When unstrained SnO2 (P42/mnm) is measured, the volume is 11.92 Å³/atom (diffraction). Within DFT-PBEsol, tin dioxide (C2) (ε$_{biax}$ = -2% in the (001) plane) is found to have an average volume per atom of 26.4 Å³ per atom.

Within GW (G0W0@PBE), Tl2TiF6 (P-3m1) is found to have a calculated band gap E$_g$ of 7.45 eV.

Measurements on unstrained Ta2Co (I4/mcm) find a volume of 15.49 Å³/atom (diffraction). Within EAM (force field), Ta$_2$Co (I4/mcm) (ε$_{biax}$ = -1% in the (001) plane) is found to have an average volume per atom of 15.6 Å³ per atom.

PbSi2N4 (Cc) was studied in GFN1-xTB (tight binding) (remark: doubtful), where its direction-averaged hole mass m$_h$ (harmonic mean) equals 3.272 m₀.

CoAu$_2$Cu (C2/m) (ε$_{biax}$ = +2% in the (100) plane) was studied in DFT-PBEsol, where its magnetic moment equals 0.42 μB/atom.

Within DFT (LDA), CdCl2-type nickel chloride (ε$_{biax}$ = +2% in the (0001) plane) is found to have a frequency of the lowest Γ-point optical mode (negative values denote imaginary frequencies) of 183.6 cm^-1.

Within DFT-PBEsol, ScSbSe$_3$ (R3m) is found to have a mass density of 5.457 g/cc, a mean nearest-neighbour (NN) spacing of 2.668 Å, a lattice parameter along the a axis of 3.872 Å, a cell parameter along the c axis of 28.38 Å and an average of the 3 shortest interatomic distances from the Sc site of 2.590 Å.

An isolated sheet of ScGeSbTe$_4$ was studied in DFT (LDA) (remark: doubtful), where its electron affinity equals 4.65 eV.

Measurements on AlN (wurtzite, P63mc) find a formation enthalpy of -318.4 kJ/mol (300 K). Within RPBE, AlN (Fm-3m) is found to have an E$_f$ of -1.26 eV atom⁻¹.

Within DFT-r2SCAN, an isolated sheet of gallium(II) sulfide is found to have a calculated lowest direct bandgap of 3.164 eV.

Within PET-OMAD-S (machine-learned potential), WRu$_3$O$_8$ (C2/m) (ε$_{biax}$ = -1.5% in the (010) plane) is found to have an E(ε) − E(0) of 5.697 meV/atom and a mean in-plane stress σ$_∥$ (positive = tensile) of -5.237 GPa.

ordered Hf$_{0.5}$Zr$_{0.5}$O$_2$ (Pmmn) was studied in BLYP, where its average volume per atom equals 11.8 Å³ per atom.